{"compound": "LuPt₂Si₂", "space_group": "P4/nmm, tetragonal", "method": "DFT-r2SCAN", "volume per atom [Å3/atom]": 16.7, "expt.": "LuPt2Si2 (I4/mmm): volume = 16.67 Å³/atom (diffraction)"}